DFT results

cubic hafnium(IV) nitride / DFT-LDA / lattice constant a: 6.596 Å; vs measured: a = 6.701 Å (Th3P4 type)
C40 tantalum disilicide (space group P6₄22) / r2SCAN-L / lattice constant a: 4.795 Å / lattice constant c: 6.562 Å; vs measured: a = 4.784, c = 6.57 Å (hexagonal)
SrMgSnSe₄ (space group Fdd2) / optB86b-vdW / lattice constant a: 21.758 Å / lattice constant b: 21.941 Å / lattice constant c: 13.448 Å; vs measured: a = 21.76, b = 21.858, c = 13.406 Å (293 K, diffraction, on the paper's own axes)
hexagonal Mn₅Si₃ / MS2 / lattice constant a: 6.795 Å / lattice constant c: 4.692 Å; vs measured: a = 6.913, c = 4.817 Å (300 K, time-of-flight neutron powder diffraction)
Pt₂Al₃ (space group P3̄m1) / PBE0 / lattice constant a: 4.224 Å / lattice constant c: 5.153 Å; vs measured: a = 4.209 Å (hexagonal)
barium magnesium tantalate (space group P3̄m1) / AM05 / lattice constant a: 5.764 Å / lattice constant c: 7.083 Å; vs measured: a = 5.774, c = 7.094 Å (diffraction)
pyrite-type MnSe2 (space group Pa-3) / revTPSS / lattice constant a: 6.303 Å; vs measured: a = 6.43 Å (cubic)
Cu₃SbSe₄ (space group I4̄2m) / PBE0 / lattice constant a: 5.685 Å / lattice constant c: 11.335 Å; vs measured: a = 5.654, c = 11.256 Å (tetragonal)
magnesium silicide (space group Fm3̄m) / revTPSS / lattice constant a: 6.339 Å; vs measured: a = 6.338 Å
EuZnGeS4 (space group Fddd) / B3LYP / lattice constant a: 12.463 Å / lattice constant b: 21.095 Å / lattice constant c: 21.273 Å; vs measured: a = 12.234, b = 20.398, c = 20.682 Å (296 K, diffraction, on the paper's own axes)
Ruddlesden–Popper Sr₃Ti₂O₇ / vdW-DF2 / lattice constant a: 3.982 Å / lattice constant c: 20.807 Å; vs measured: a = 3.9, c = 20.38 Å (Sr3Ti2O7 type)
phenacite-type zinc germanate / revPBE+D3 / lattice constant a: 14.370 Å / lattice constant c: 9.617 Å; vs measured: a = 14.233, c = 9.526 Å (undoped, XRD Rietveld refinement)